{"compound": "intermetallic WRh3", "space_group": "I4/mmm, no. 139", "method": "PBEsol", "cell volume per atom [Å^3/atom]": 13.9, "measured": "WRh3 (P63/mmc): volume 14.00 Å³/atom (diffraction)"}
{"compound": "ordered Cd0.5Zn0.5S0.75Se0.25", "space_group": "R3m, no. 160", "system": "(11-20) facet, 4.0 Å thick film", "method": "r2SCAN+D4", "theoretical E_g [eV]": 2.66}
{"compound": "MgGaAs", "space_group": "C2", "system": "(100) surface, 11.1 Å film", "method": "r²SCAN", "E_vac − E_CBM [eV]": 4.22}
{"compound": "Ru6Ge2Si", "space_group": "P-62m, no. 189", "method": "optB88-vdW", "theoretical E_g [eV]": 0.00}